DFT results

r2SCAN+U predicts that cobalt(II) chromate (CoCrO4) (I-4, #82) has a volume of 20.0 Å³/atom. As measured, CoCrO4 (Cmcm) has a volume of 11.92 Å³/atom (diffraction).
r²SCAN gives LaPtH3 (P-6m2) a magnetic moment of 0.00 μB/atom.